First-principles data

TiHfN [Pmn2_1] by PET-OMat-S (machine-learned potential) => volume 14.0 Å³ per atom
B11 AgZr [P4/nmm] by PET-OMat-S (machine-learned potential) => volume 20.3 Å³ per atom [experiment: volume 19.85 Å³/atom (diffraction)]
MnKS2 [C2/c] by DFT (PBE) => volume 24.8 Å³ per atom
Ni3Cu [Pm-3m] by PET-OMat-S (machine-learned potential) => volume 11.0 Å³ per atom
ScGa2YN4 [P3m1] by DFT (PBEsol) => volume 13.6 Å³ per atom
In2Ga2BAlAs6 [Cm] by DFT-LDA => volume 22.1 Å³ per atom
orthorhombic SnSrO3 [Pnma] by MACE-MPA-0+D3(BJ) (machine-learned potential) => volume 13.4 Å³ per atom [experiment: volume 13.13 Å³/atom (diffraction)]
zinc-blende BP [F-43m] by PET-MAD-S 1.6 (machine-learned potential) => volume 11.7 Å³ per atom [experiment: volume 11.68 Å³/atom (diffraction)]
MgCaF4 [P4/mmm] by DFT (PBEsol) => volume 11.7 Å³ per atom
Cd4Te3Se [P-43m] by DFT (r2SCAN) => volume 33.6 Å³ per atom
NaLaZr2O6 [Imm2] by DFT (r2SCAN) => volume 13.5 Å³ per atom
ReW2S6 [Cm] by PBE+D3(BJ) => volume 17.1 Å³ per atom
Ti3Co2PtGeSi2 [Amm2] by DFT (PBEsol) => volume 13.5 Å³ per atom
InZrHf6N8 [Fm-3m] by PET-OMAD-S (machine-learned potential) => volume 11.6 Å³ per atom
fcc Ca [Fm-3m] by DFT (r2SCAN) => volume 43.2 Å³ per atom [experiment: volume 43.34 Å³/atom (diffraction)]
InYSi2O7 [C2] by optB88-vdW => volume 12.8 Å³ per atom
zinc-blende InAs [F-43m] by CHGNet 0.3.0 (machine-learned potential) => volume 29.6 Å³ per atom [experiment: volume 27.79 Å³/atom (diffraction)]
Al9NbTaTi [Cm] by DFT (r2SCAN) => volume 15.7 Å³ per atom
MoNb2CN2 [P-6m2] by DFT (PBE) => volume 10.8 Å³ per atom
PtNi2 [I4/mmm] by PET-OMat-S (machine-learned potential) => volume 12.5 Å³ per atom
Hf3CN2 [C2/m] by DFT (PBE) => volume 12.0 Å³ per atom
NiPtSi2 [Pmc2_1] by PET-OMat-S (machine-learned potential) => volume 13.7 Å³ per atom
MgHg4Te5 [I-4m2] by PET-OMAD-S (machine-learned potential) => volume 34.4 Å³ per atom
BaFe2PAs [I4mm] by DFT (PBEsol) => volume 18.0 Å³ per atom
Mn2AlB2 MAB phase [Cmmm] by SevenNet-l3i5 (machine-learned potential) => volume 9.1 Å³ per atom [experiment: volume 9.35 Å³/atom (diffraction)]
TiLi3NaSe4 [P-43m] by MACE-MPA-0 (machine-learned potential) => volume 26.5 Å³ per atom
Al3NPSb [Cm] by MACE-MPA-0 (machine-learned potential) (remark: doubtful: it relaxed to a cell whose proportions differ from the given one's by over 8%) => volume 18.7 Å³ per atom
Ga3InP2As2 [Pm] by DFT (r2SCAN) => volume 22.8 Å³ per atom
Pd [Fm-3m] by MEAM (force field) => volume 14.7 Å³ per atom [experiment: volume 14.75 Å³/atom (diffraction)]
In2Al3BN6 [P1] by DFT (PBEsol) => volume 10.9 Å³ per atom
rock-salt YbS [Fm-3m] by DFT (r2SCAN) => volume 21.5 Å³ per atom [experiment: volume 22.87 Å³/atom (diffraction)]
InAl7P6As2 [C2] by DFT (PBE) => volume 22.1 Å³ per atom